Simulation summary

Calculations on Se substituting for Cl in LiCl (Immm) (under +1.6% of biaxial strain in the (110) plane, 1 in 16) with PBEsol yield a net spin moment of the cell of 1 μB and a largest spin moment on one atom of 0.463 μB. With PBEsol, we obtain for a neutral V_Mg center (site 4 of 5) in Mg5ZnO6 (Cm) (calculated in a cell of 36 atoms) a calculated widest gap near the Fermi level of 2.735 eV and a calculated gap between filled and empty levels of 0.000 eV. With LAK, we obtain for a neutral S vacancy in a sheet of SnGeS4 (24-atom cell) (remark: doubtful) an ionization potential of 6.21 eV. With PBE, we obtain for the (001) surface of ZrTiO4 (P21212) (11.4 Å film) a calculated band gap of 2.53 eV. Measurements on bulk ZrTiO4 (alloy, Pbcn) find a band gap of 3.65 eV (diffuse reflectance at room temperature).